DFT results

In2O3 (Ima2) / HSE06 / E$_f$: -1.49 eV per atom; vs expt.: In2O3 (Ia-3): formation enthalpy -930.9 kJ/mol (298 K)
TlSe-type In$_{0.5}$Ga$_{0.5}$Te (I4/mcm) / r²SCAN+rVV10 / net magnetic moment μ: 0.00 μB/atom
ZrSe$_3$ (zirconium triselenide) (P2$_1$/m) / r²SCAN+rVV10 / theoretical E$_{gap}$: 0.62 eV; vs expt.: optical gap 1.2 eV (ZrSe3 type, optical absorption)
MnFe$_4$Ge$_6$ (C2) / r2SCAN / incompressibility: 106 GPa
AsPO$_5$ (P2$_1$2$_1$2$_1$) / HSE06 / theoretical smallest direct gap: 4.57 eV
CaFeO3 (Pnma) / r2SCAN / G: 87 GPa / elastic modulus (E): 221 GPa
σ-dinickel diphosphate (P2$_1$/c) / r²SCAN+U+rVV10 / maximum local magnetic moment: 1.73 μB / net magnetization: 0.00 T / FM stabilisation energy against the most favourable competing order: -3 meV per magnetic atom
SrGeTeO6 (P312) / r²SCAN, from the elastic constants / longitudinal sound velocity v$_l$ (polycrystalline average): 5.97 km s⁻¹ / S-wave velocity V$_S$ of the polycrystalline aggregate: 3.27 km s⁻¹ / Θ$_D$ (elastic): 445 K
V$_2$WO$_6$ (P4$_2$/mnm) / G0W0 from HSE06 / minimum spin-conserving direct band gap (HSE06+G0W0): 2.25 eV / CBM exchange splitting (G0W0, HSE06 starting point): 0.00 eV / bandgap from single-shot GW on top of HSE06: 2.22 eV / energy separation between spin-up and spin-down valence band maxima from one-shot GW on HSE06: 0.00 eV
zinc-blende GaP (F-43m) / r²SCAN+rVV10 / average volume per atom: 20.1 Å³/atom; vs expt.: volume 20.24 Å³/atom (diffraction)
ScSbS$_3$ (Pnma) / r²SCAN+rVV10 / average volume per atom: 23.0 Å³/atom
LaIr2Ga3 (Cmcm), (110) surface / r2SCAN / surface energy per unit area: 1.37 J/m²
orthorhombic La2CoO4 (Cmce) / G0W0 from HSE06 / minimum spin-conserving direct band gap (HSE06+G0W0): 3.52 eV / CBM exchange splitting (G0W0, HSE06 starting point): 0.00 eV / bandgap from single-shot GW on top of HSE06: 3.52 eV / energy separation between spin-up and spin-down valence band maxima from one-shot GW on HSE06: 0.00 eV
Heusler Co$_2$TaGa / r2SCAN / G: 106 GPa / elastic modulus (E): 275 GPa
Rb2Mg3H8 (R-3m) / r2SCAN / crystal density: 2.05 g/cm^3 / formation energy with respect to competing phases: 51 meV/atom / energy of cohesion: 2.22 eV per atom
TlCu2TaS4 (Ama2) / r²SCANh / theoretical E$_{gap}$: 2.66 eV
Ag$_2$MgSiSe$_3$S (Pc) / r2SCAN / G: 15 GPa / elastic modulus (E): 41 GPa
Zr$_4$Ir (I4/m), compare: mixture / LDA / DFT-LDA bandgap E$_g$: 0.00 eV
C4H2ON3ClF6 (P21/c) / r²SCAN+D4 / average volume per atom: 13.6 Å³/atom
CaCu$_3$Ge$_4$O$_{12}$ (Im$\bar{3}$) / r²SCAN+U+rVV10 / average volume per atom: 9.3 Å³/atom
YAlCO (21$\bar{3}$0) (P6$_3$mc) / r2SCAN / surface energy per unit area: 1.62 J/m²
CaZrSb (P4/nmm) / HSE06 with spin-orbit coupling / theoretical E$_{gap}$: 0.00 eV
pyrochlore Lu$_2$V$_2$O$_7$ / PBEsol+DMFT at 600 K / relative DMFT spectral weight of the magnetic ions at the poorer gap edge (taken as 0 for no gap or a gap set by a wide band): 85 %
ScFeCo2 (R-3m) / revTPSS / E$_f$: -0.22 eV per atom